{"compound": "Ti5N4", "space_group": "No. 12", "method": "r2SCAN", "formation energy per atom [eV per atom]": -1.81}
{"compound": "Ag4Ta7(PF6)F42", "space_group": "No. 1", "system": "(101)-oriented surface", "method": "r2SCAN+D4", "γ_surf [J m⁻²]": 0.19}
{"compound": "chalcopyrite-type zinc germanium phosphide", "system": "(001)-oriented surface", "method": "r2SCAN+rVV10", "γ_surf [J m⁻²]": 1.15}
{"compound": "Ho2Pd2In", "space_group": "No. 127", "system": "(100)-oriented surface", "method": "r2SCAN", "E_vac − E_F [eV]": 3.94}
{"compound": "Nb(NS2)8(AsF6)7F6", "space_group": "No. 12", "method": "rev-vdW-DF2", "volume per atom [Å³ per atom]": 16.0}
{"compound": "MnCo2Ga4", "space_group": "No. 123", "system": "(102)-oriented surface", "method": "r2SCAN", "E_vac − E_F [eV]": 4.55}
{"compound": "BaAg2SiSe4", "space_group": "No. 121", "method": "r2SCAN+rVV10", "volumetric mass density [g/cm³]": 5.61, "energy above the lowest-energy combination of other phases [meV per atom]": -10, "crystal binding energy relative to isolated atoms [eV per atom]": 3.93, "lab value": "density 5.631 g/cm³ (tetragonal, calculated from X-ray cell)"}
{"compound": "RuO4", "space_group": "P-43n", "method": "an optimally tuned hybrid (PBE-based, with a spin-orbit correction)", "computed energy difference ΔE_g between the smallest direct and fundamental band gaps using the optimally tuned (OT) hybrid [eV]": 0.00}
{"compound": "Mg3V2O8", "space_group": "Cmce", "system": "start: r²SCAN", "method": "GW (G0W0 from r2SCAN)", "computed band gap E_g [eV]": 5.89, "lab value": "optical gap 3.85 eV (fundamental absorption boundary, optical absorption)"}
{"compound": "Hg2Mo2O7", "space_group": "No. 2", "method": "HSE06", "magnetization M [μ_B/atom]": 0.00}
{"compound": "CaAl2O4 (monocalcium aluminate)", "space_group": "No. 63", "method": "HSE06", "computed E_g (direct) [eV]": 6.27}
{"compound": "Ni2InGe", "space_group": "No. 11", "system": "(001)-oriented surface, no spin", "method": "r2SCAN", "E_vac − E_F [eV]": 3.77}
{"compound": "Ba2CuO2I", "space_group": "No. 11", "method": "r2SCAN", "volumetric mass density [g/cm³]": 4.81, "energy above the lowest-energy combination of other phases [meV per atom]": -22, "crystal binding energy relative to isolated atoms [eV per atom]": 4.64}
{"compound": "Zn18IrW17N36", "space_group": "No. 1", "system": "(001)-oriented surface", "method": "r2SCAN", "γ_surf [J m⁻²]": 1.40}
{"compound": "orthorhombic LaInO3", "space_group": "Pnma", "system": "neutral La vacancy", "method": "r2SCAN", "vacancy-induced Δμ_tot [Bohr magnetons]": 1}
{"compound": "HfNi15Sn4", "space_group": "P4/mmm", "method": "r2SCAN", "volume per atom [Å³ per atom]": 12.6}
{"compound": "InSbSe", "space_group": "No. 6", "method": "r2SCAN+rVV10", "dominant facet family's share of the equilibrium crystal shape (ECS) area [%]": 66}
{"compound": "PdAl8Si7O28", "space_group": "No. 1", "method": "r2SCAN", "volume per atom [Å³ per atom]": 10.7}
{"compound": "Lu3TaO7", "space_group": "No. 20", "method": "PBE0", "magnetization M [μ_B/atom]": 0.00}
{"compound": "BaPdAs2", "space_group": "No. 63", "method": "r2SCAN", "volume per atom [Å³ per atom]": 23.6}
{"compound": "CaPtP", "space_group": "No. 109", "method": "r2SCAN", "formation energy per atom [eV per atom]": -1.27}
{"compound": "ZrNi5B2", "space_group": "No. 71", "system": "(103)-oriented surface", "method": "r2SCAN", "r2SCAN-calculated energy of nondissociative adsorption of NH3 [eV]": -1.28}
{"compound": "scheelite-type silver pertechnetate", "method": "r2SCAN+rVV10", "volume per atom [Å³ per atom]": 13.1, "lab value": "volume 13.84 Å³/atom (100 K, diffraction)"}
{"compound": "ThHfN2", "space_group": "No. 166", "method": "r2SCAN", "K_0 [GPa]": 217}
{"compound": "Li2MgGeTe4", "space_group": "No. 82", "system": "(110)-oriented surface", "method": "the study of adsorption in HSE06+D4 (starting from r2SCAN's structures)", "adsorption energy E_ads of CO calculated using HSE06 with the D4 dispersion correction [eV]": -0.48}
{"compound": "Tb(SO3)F", "space_group": "No. 11", "method": "r2SCAN", "volume per atom [Å³ per atom]": 16.2}
{"compound": "Sr2In2O5", "space_group": "No. 62", "method": "r2SCAN", "K_0 [GPa]": 111}
{"compound": "half-Heusler lanthanum platinum bismuthide", "system": "(110)-oriented surface", "method": "r2SCAN+rVV10", "E_vac − E_F [eV]": 3.42}
{"compound": "monoclinic Cu2GeS3", "space_group": "Cc", "method": "HSE06", "computed E_g (direct) [eV]": 1.24, "lab value": "band gap 1.65 eV (powder, 295 K, quantum-efficiency edge)"}
{"compound": "Hf4BN3", "space_group": "No. 221", "system": "(100)-oriented surface", "method": "RPBE", "RPBE-calculated hydrogen adsorption energy ΔE_H* [eV]": -0.22, "RPBE-calculated sulfur adsorption energy ΔE_S* [eV]": -1.71, "difference in energy of adsorption (H minus S) at the GGA-RPBE level [eV]": 1.49}
{"compound": "YCo3", "space_group": "Cmcm", "system": "(021) surface", "method": "r2SCAN", "γ_surf [J m⁻²]": 1.77}
{"compound": "RePt8", "space_group": "No. 139", "system": "(301)-oriented surface", "method": "BEEF-vdW, on RPBE's structures", "E_ads(H) from BEEF-vdW [eV]": -0.35, "E_ads(S) from BEEF-vdW [eV]": -2.16, "difference in adsorption energies ΔE_ads(H) − ΔE_ads(S) at the BEEF-vdW level [eV]": 1.81}